First-principles data

compound & symmetry & theory & remark & cell volume per atom [Å^3/atom] & lab value \\
\hline
Ag & Fm-3m & BLYP & - & 19.3 & volume 16.87 Å³/atom (diffraction) \\
enargite-type copper thiophosphate & - & HSEsol & - & 16.9 & volume 17.52 Å³/atom (diffraction) \\
RbSc(SeO$_3$)$_2$ & P6$_3$mc & BLYP & - & 18.6 & volume 16.57 Å³/atom (298 K, diffraction) \\
osmium sesquisilicide & Pbcn & revPBE & - & 14.4 & volume 13.74 Å³/atom (diffraction) \\
Sc$_3$CrO$_6$ & R$\bar{3}$ & PBE0 & - & 11.3 & - \\
manganese bismuth telluride & R$\bar{3}$m & revTPSS & - & 31.7 & volume 31.69 Å³/atom (diffraction) \\
bismuth oxide iodate & Pca2$_1$ & optB88-vdW & - & 15.1 & volume 14.96 Å³/atom (296 K, diffraction) \\
HfMo$_2$ & Fd$\bar{3}$m & LAK & - & 18.6 & volume 17.93 Å³/atom (diffraction) \\
Ba$_3$Ta$_2$Se$_9$ & P2$_1$/c & B3LYP & it relaxed far from the starting structure & 33.6 & volume 28.37 Å³/atom (273 K, diffraction) \\
TiBr4 & Pa-3 & PET-MAD (a learned potential that was trained on r2SCAN), at its own relaxed structure and not DFT's & - & 37.5 & volume 35.67 Å³/atom (diffraction) \\
C15 NbCo$_2$ & - & AM05 & - & 12.2 & volume 12.95 Å³/atom (diffraction) \\
beta-uranyl oxide & P2$_1$ & DFT-PBE & - & 15.9 & UO3 (Pm-3m): volume 17.82 Å³/atom (diffraction) \\
half-Heusler TiCoSn & - & PBE0 & - & 17.9 & volume 18.08 Å³/atom (diffraction) \\
zircon-type yttrium chromate(V) & - & revPBE+D3 & D3 may have made this false & 13.5 & volume 13.17 Å³/atom (diffraction) \\
Co$_3$Sn$_2$S$_2$ & R$\bar{3}$m & DFT (r2SCAN) & - & 15.4 & volume 15.54 Å³/atom (diffraction) \\
Pb$_3$(B$_3$O$_7$)(NO$_3$) & Pnma & optB86b-vdW & - & 13.6 & volume 13.46 Å³/atom (293 K, diffraction) \\
PtTe & R-3m & DFT-PBEsol & - & 22.5 & volume 22.65 Å³/atom (diffraction) \\
cubanite (CuFe$_2$S$_3$) & - & DFT (LDA) & it relaxed far from the starting structure & 14.2 & volume 18.65 Å³/atom (diffraction) \\
rutile SnO2 & P42/mnm & MACE-MPA-0 (a learned potential that was trained on PBE), at its own relaxed structure and not DFT's & - & 12.5 & volume 11.91 Å³/atom (diffraction) \\
niter (potassium nitrate) & - & revPBE & - & 18.9 & volume 15.96 Å³/atom (298 K, diffraction) \\
cubic diamond (carbon) & - & vdW-DF-cx & - & 5.7 & volume 5.67 Å³/atom (323 K, diffraction) \\
NdAlGe & I4$_1$md & DFT (LDA) & - & 21.1 & - \\
Sr$_2$ZnSn$_2$OS$_6$ & P$\bar{4}$2$_1$m & DFT-PBEsol & - & 24.2 & - \\
scheelite-type BaMoO4 & I41/a & revTPSS & - & 16.8 & volume 16.67 Å³/atom (298 K, diffraction) \\